{"formula": "InZr₃Hf₂", "sg": "P6̄m2, No. 187", "xc": "PET-OMat-S (machine-learned potential)", "cell volume per atom [Å³/atom]": 23}
{"formula": "MnP-type iron arsenide", "case": "under biaxial strain of +1.6% in the (001) plane, other dimensions fixed", "xc": "DFT (PBEsol)", "remark": "doubtful", "DOS near EF (about ±0.2 eV) [states/eV per atom]": 0.350, "energy relative to the unstrained structure [meV atom⁻¹]": 7.622}
{"formula": "tin monophosphide", "sg": "P6₃/mmc, No. 194", "case": "optimized from the NiAs prototype", "xc": "DFT (PBE)", "volumetric mass density [g/cm³]": 5.590, "average nearest-neighbour interatomic distance [angstrom]": 2.816, "cell length a [angstrom]": 3.869, "c-axis length [angstrom]": 6.860, "smallest separation between any tin atom and another atom [angstrom]": 2.816, "observed": "SnP (hexagonal): density = 4.98 g/cm³ (298 K)"}
{"formula": "HfGe₃O₈", "sg": "P4̄m2, No. 115", "case": "under an applied pressure of 12 GPa", "xc": "DFT (PBE)", "cell volume per atom [Å³/atom]": 11}
{"formula": "TaNbCN", "sg": "Cm", "case": "at 4.5 GPa", "xc": "PET-OMAD-S (machine-learned potential)", "cell volume per atom [Å³/atom]": 11}
{"formula": "Ni₆PtCoSi₄", "sg": "Pm, No. 6", "xc": "MACE-MPA-0 (machine-learned potential)", "bulk modulus B [GPa]": 186}
{"formula": "HgCaCl₄", "case": "2D form", "xc": "HSE06@PBE", "calculated E_gap [eV]": 3.9}
{"formula": "TlBi", "sg": "Pm-3m", "xc": "DFT (PBEsol)", "cell length a [angstrom]": 3.882, "volumetric mass density [g/cm³]": 11.73, "average nearest-neighbour interatomic distance [angstrom]": 3.362, "observed": "a = 3.98 Å (CsCl type)"}
{"formula": "GaInSe₂", "case": "2D form", "xc": "PBE+SOC", "remark": "doubtful", "ionization energy [eV]": 5.7}
{"formula": "Ag₃V₉O₁₆", "sg": "P4̄m2, No. 115", "xc": "DFT (r2SCAN)", "magnetic moment [Bohr magnetons per atom]": 0.6}
{"formula": "InB₂N₂P", "sg": "Cm, No. 8", "xc": "DFT-LDA", "formation energy per atom [eV per atom]": -0.3}
{"formula": "RuO2", "sg": "P42/mnm", "xc": "DFT (PBE)", "formation energy per atom [eV per atom]": -1.1, "observed": "formation enthalpy = -305 kJ/mol, or -1.054 eV/atom (tetragonal, 298 K)"}
{"formula": "fcc palladium", "xc": "DFT (PBE)", "c44 [GPa]": 69.49, "Hill-averaged Poisson ratio": 0.374, "polycrystalline longitudinal elastic wave velocity vl [km s⁻¹]": 4.494, "transverse wave speed cT in a polycrystalline solid [km s⁻¹]": 2.018, "Debye temperature from elastic constants [K]": 272.0, "observed": "C44 = 72 GPa (cubic, single crystal, 298 K, adiabatic), Poisson's ratio = 0.39 (fcc, 298 K, annealed), longitudinal speed of sound = 4540 m/s, or 4.54 km/s (fcc, 293 K), transverse speed of sound = 1900 m/s (fcc), Debye temperature = 275 K"}
{"formula": "WTaTe4", "case": "sheet", "xc": "DFT (PBE)", "work function φ [eV]": 4.8}
{"formula": "TiHfC₂", "sg": "P6̄m2, No. 187", "xc": "DFT (PBE)", "cell volume per atom [Å³/atom]": 11}
{"formula": "CrRuCN", "sg": "P6₃mc, No. 186", "case": "under an applied pressure of 7.5 GPa", "xc": "DFT (PBEsol)", "cell volume per atom [Å³/atom]": 9}
{"formula": "Rh₃Si₂", "sg": "P3̄m1, No. 164", "case": "biaxial ε∥ = -2%, (0001) plane", "xc": "DFT (r2SCAN)", "lattice strain perpendicular to the (0001) planes [%]": 2.913}
{"formula": "TaSn₂ScO₆", "sg": "Amm2, No. 38", "xc": "DFT (r2SCAN)", "calculated min. direct gap [eV]": 2.892}
{"formula": "GaIn₂Sb₃Se₉", "case": "2D form", "xc": "DFT (PBEsol)", "remark": "doubtful", "electron affinity χ [eV]": 4.5}
{"formula": "NaBiS2", "sg": "R-3m", "case": "at 4.5 GPa", "xc": "MACE-MPA-0 (machine-learned potential)", "cell volume per atom [Å³/atom]": 22}
{"formula": "inverse perovskite InLa₃N", "case": "biaxial ε∥ = -3%, (001) plane", "xc": "optB88-vdW", "remark": "doubtful: the pseudopotential, basis or grid may have caused an error", "lowest optical phonon frequency at Γ (imaginary shown as negative) [cm^-1]": 79.51}
{"formula": "HfZrO4", "sg": "Pmmn", "case": "+6.75% shear strain between [100] and [001]", "xc": "DFT (PBEsol)", "remark": "doubtful", "hole effective mass mh* harmonically averaged over directions [m0]": 1.504}
{"formula": "cesium cadmium fluoride", "sg": "Pm3̄m, No. 221", "xc": "DFT (PBE)", "remark": "doubtful", "lowest optical phonon frequency at Γ (imaginary shown as negative) [cm^-1]": 79.11}
{"formula": "ScInO₃", "sg": "R3c, No. 161", "xc": "DFT (r2SCAN)", "cell volume per atom [Å³/atom]": 12}
{"formula": "lead sulfide", "case": "2D form, lattice parameters set to PbSe values", "xc": "DFT (PBEsol)", "lowest optical phonon frequency at Γ (imaginary shown as negative) [cm^-1]": -60.72}
{"formula": "Sn3GeO4", "sg": "C2/m", "case": "at 4.5 GPa", "xc": "rev-vdW-DF2", "me* [m0]": 0.32}
{"formula": "Zn₂SSe", "sg": "P3m1, No. 156", "xc": "DFT (PBEsol)", "hole effective mass mh* harmonically averaged over directions [m0]": 0.306}
{"formula": "ZnEu₂P₂", "sg": "Cmc2₁, No. 36", "xc": "PBE+U", "cell volume per atom [Å³/atom]": 25, "observed": "volume = 24.29 Å³/atom (200 K, diffraction)"}
{"formula": "FeInCo₄O₇", "sg": "P6₃/mmc, No. 194", "xc": "PBE+U", "cell volume per atom [Å³/atom]": 12}
{"formula": "Sr2GaTaO6", "sg": "P4/mcc", "xc": "DFT (PBEsol)", "formation energy per atom [eV per atom]": -2.8}
{"formula": "InSb-IV", "sg": "Cmcm", "case": "+1.6% uniaxial strain along [001]", "xc": "MACE-MPA-0 (machine-learned potential)", "remark": "doubtful: it relaxed to a cell whose proportions differ from the given one's by over 8%", "cell volume per atom [Å³/atom]": 30, "observed": "unstrained InSb (F-43m): volume = 33.85 Å³/atom (diffraction)"}
{"formula": "hafnium germanate", "sg": "Cmmm, No. 65", "xc": "DFT-LDA", "calculated E_gap [eV]": 1.6}